DFT results

[rSCAN] IrRhCdGa (space group F-43m): volume = 15.0 Å³ per atom
[optB88-vdW] CaHf2Ir2 (space group No. 139): volume = 22.1 Å³ per atom
[DFT (r2SCAN)] In2PN (space group No. 115): volume = 20.2 Å³ per atom
[CHGNet 0.3.0 (machine-learned potential)] Hf2ZrTiO8 (space group Cmm2), -2.4% biaxial strain in the (001) plane: volume = 12.0 Å³ per atom
[DFT-LDA] Cs4Sr4P2BiAs (space group I4mm): volume = 38.8 Å³ per atom
[DFT (r2SCAN)] Ga2AlB3N2P4 (space group No. 8), +1.5% biaxial strain in the (001) plane: volume = 13.4 Å³ per atom
[TM] LiYRhSb (space group No. 216): volume = 17.7 Å³ per atom
[HSE12s] TaCr2SiC4 (space group No. 156), at 4.5 GPa (remark: doubtful): volume = 11.7 Å³ per atom
[DFT (PBEsol)] rock-salt hafnium nitride (space group No. 225), -1.2% uniaxial strain along [111]: volume = 11.3 Å³ per atom; vs experimental value: unstrained HfN (Fm-3m): volume 11.53 Å³/atom (diffraction)
[hybrid DFT (HSE06)] CaTi2O5 (space group C2): volume = 11.8 Å³ per atom
[DFT (r2SCAN)] ZnCd3SSe2Te (space group No. 8), +2% uniaxial strain along [010]: volume = 27.9 Å³ per atom
[DFT (r2SCAN)] Li2GaRhO4 (space group No. 10): volume = 9.1 Å³ per atom
[DFT (r2SCAN)] YTlSe2 (space group No. 194): volume = 29.1 Å³ per atom
[hybrid DFT (HSE06)] MgTaIrZn (space group F-43m): volume = 15.5 Å³ per atom
[hybrid DFT (HSE06)] GaAl3SbAs3 (space group No. 160), -3.6% uniaxial strain along [1-100]: volume = 23.9 Å³ per atom
[DFT (r2SCAN)] InAl3P2Sb2 (space group C2): volume = 25.8 Å³ per atom
[DFT (PBEsol)] La2ScSn2 (space group No. 71): volume = 29.5 Å³ per atom
[DFT-LDA] CrB-type yttrium monosilicide (space group No. 63), +1.6% uniaxial strain along [100]: volume = 20.8 Å³ per atom
[hybrid DFT (HSE06)] hexagonal close-packed lutetium, +1% biaxial strain in the (11-20) plane: volume = 30.9 Å³ per atom; vs experimental value: unstrained Lu (P63/mmc): volume 29.69 Å³/atom (diffraction)
[DFT (PBEsol)] SmIr2Ge2 (space group No. 139): volume = 17.8 Å³ per atom
[DFT-LDA] Ga2AsSb (space group No. 166): volume = 20.3 Å³ per atom
[DFT (PBEsol)] InAl2Sb3 (space group No. 119): volume = 30.8 Å³ per atom
[BEEF-vdW] Li2BaS2 (space group No. 139): volume = 20.5 Å³ per atom
[hybrid DFT (HSE06)] PbFeO3 (space group No. 221): volume = 11.6 Å³ per atom